optPBE-vdW gives SnO2 in I4/m a calculated bandgap energy of 2.0 eV. Experimentally, SnO2 (P42/mnm) has a band gap of 3.7 eV (n-type).
rMS-RPBEl gives SrPdH6 in R-3m a photon energy at which the absorption coefficient reaches 10 μm⁻¹ of 3.238 eV, a R(589 nm) of 16.74 %, an index of refraction at 589 nm of 2.385, an imaginary part of the refractive index at 589 nm of 0.000, an index of refraction at 193 nm of 1.555 and an imaginary part of the refractive index at 193 nm of 0.881.
r2SCAN+D3(BJ) gives hafnium(IV) telluride in P63mc a density of 7.690 g/cm3, an average nearest-neighbor distance ⟨dNN⟩ of 2.878 Å, an a-axis length of 3.968 Å and an average nearest-neighbor distance at the 6-coordinate Hf site of 2.879 Å.
r2SCAN meta-GGA gives Zr4Ir4Si3Ge in Pm (-3% uniaxial strain along [100]) an average volume per atom of 16 Å3/atom.
HSE06 hybrid DFT gives MgAu5Ag2 in I4/mmm (remark: doubtful: it includes the strain energy of another functional's geometry) a ΔHf of -0.2 eV atom⁻¹.
r2SCAN meta-GGA predicts that half-Heusler VCoSb (spins up-up-down-down) has a magnetic moment per atom of 0.0 μB/atom. Experimentally, VCoSb (C1b, F-43m) has a saturation moment per atom of 0.06 μB (annealed at 850 C, weak itinerant ferromagnet, static magnetization).
GW (G₀W₀@HSE06) gives Sb4S3Se2Te in P3m1 (-1.5% uniaxial strain along [1-100]) a calculated bandgap energy of 0.7 eV.
r2SCAN meta-GGA gives PbHg4S5 in I4/mmm a ΔHf of -0.2 eV atom⁻¹.
DFT (PBEsol) predicts that In2Ga5N7 in R3m (remark: doubtful: the gap is so narrow that the bands may be inverted) has an effective mass of electrons of 0.07 m₀.
MS2 gives Mg2TeSe5 in C2/c a density of states within about 0.4 eV of the Fermi energy of 0.176 states/eV per atom.
DFT-LDA predicts that C18H10Cl2O2S2 in P-1 (remark: doubtful) has an effective mass of electrons of 6.14 m₀.
HSE06 hybrid DFT gives Cd4OS3 in Pmn21 (-3% uniaxial strain along [100]) a maximum first-shell bond length around oxygen of 2.224 Å and an average transverse strain of 1.068 %.
HSE06 hybrid DFT predicts that Fe2P-type Pt2Ge in P-62m has an average volume per atom of 15 Å3/atom.
r2SCAN+D3(BJ) predicts that HfTaTeSSe2 in C2/m (-1.6% biaxial strain in the (010) plane) has an a-axis length of 12.37 Å, a b of 7.247 Å, a lattice parameter c of 8.767 Å, a density of 7.855 g/cm3, an average nearest-neighbor distance ⟨dNN⟩ of 2.591 Å and a shortest Te–neighbor distance in the first coordination shell of 2.794 Å.
BEEF-vdW predicts that FeAg2ZnO4 in P2/m (spins parallel) (remark: doubtful: so small a gap may close between the k-points) has a calculated bandgap energy of 0.1 eV.
HSE06 hybrid DFT predicts that W4C3 in R-3m has an average volume per atom of 11 Å3/atom.
DFT (PBEsol) predicts that lanthanum yttriate in Imma (-2% biaxial strain in the (100) plane) has a total energy per atom referenced to zero strain of 11.09 meV/atom and an average in-plane stress (tensile positive) of -5.819 GPa.
DFT (PBEsol) gives ZnZr in Pm-3m a ΔHf of -0.3 eV atom⁻¹.
r2SCAN meta-GGA gives CaMnAlIn2 in P4/mmm (on the lattice of BaMnAlIn2) a spin polarization near the Fermi level of 23.98 %.
r2SCAN meta-GGA predicts that WSi in P4/nmm has a second-order elastic constant C13 of 176.6 GPa, a second-order elastic constant C33 of 458.0 GPa, a second-order elastic constant C44 of 221.1 GPa, a Poisson's ratio (Voigt–Reuss–Hill average) of 0.221, a longitudinal wave velocity of the polycrystalline aggregate of 6.247 km s⁻¹ and a shear sound speed (polycrystalline) of 3.741 km s⁻¹.
HSE06 hybrid DFT gives Ga4N3P in R3m a density of states within about 0.2 eV of the Fermi energy of 0.034 states/eV per atom.
SCAN predicts that Li2PbF6 in P321 has an effective mass of electrons of 0.96 m₀.
r2SCAN+rVV10 predicts that CdI2-type iron dibromide in P-3m1 (spins up-up-down) has a magnetic moment per atom of 0.4 μB/atom. Experiment gives FeBr2 (P-3m1) a saturation moment per atom of 1.416 μB (in a saturating field, 4.2 K, magnetization above the metamagnetic transition at 3.15 T).
AM05 gives CaIn2PbCl6 in R3 a directional harmonic mean hole mass ⟨1/mh*⟩⁻¹ of 2.992 m₀.
r2SCAN meta-GGA gives Pu2C3-type diyttrium tricarbide (+1.6% uniaxial strain along [001]) a density of states within about 0.4 eV of the Fermi energy of 0.338 states/eV per atom, a total energy per atom referenced to zero strain of 2.411 meV/atom and a uniaxial tensile stress (negative in compression) of 3.480 GPa.
r2SCAN+rVV10 predicts that Mn3AlB4 in Pmmm (remark: doubtful) has a ΔHf of -0.3 eV atom⁻¹.
MACE-MPA-0 (machine-learned potential) gives La2Ni4InSi3 in P-4m2 a min. optical phonon freq. at Γ (imag. as negative) of 69.91 1/cm.
B3PW91 predicts that Ga2TeS in P3m1 (P3m1 order with 17% unlike pairs) (remark: doubtful: it includes the strain energy of another functional's geometry) has an energy per atom referenced to the P-3m1-ordered phase with 0% unlike pairs of 0.132 meV/atom.
r2SCAN meta-GGA gives PbB2S4 in I422 (remark: doubtful) a directional harmonic mean hole mass ⟨1/mh*⟩⁻¹ of 0.581 m₀.
HSE06 hybrid DFT gives Au4CuGa in Cmmm (remark: doubtful: it relaxed to a cell whose proportions differ from the given one's by over 8%) a density of states within about 0.2 eV of the Fermi energy of 0.235 states/eV per atom.
HSE06 hybrid DFT gives Li2ThN2 in P-3m1 a calculated bandgap energy of 3.3 eV.
TM gives Hf2FeN in P63/mmc a density of states within about 0.2 eV of the Fermi energy of 0.367 states/eV per atom, a spin polarization near the Fermi level of -0.82 % and a maximum spin magnetic moment on a single atom of 1.361 Bohr magnetons.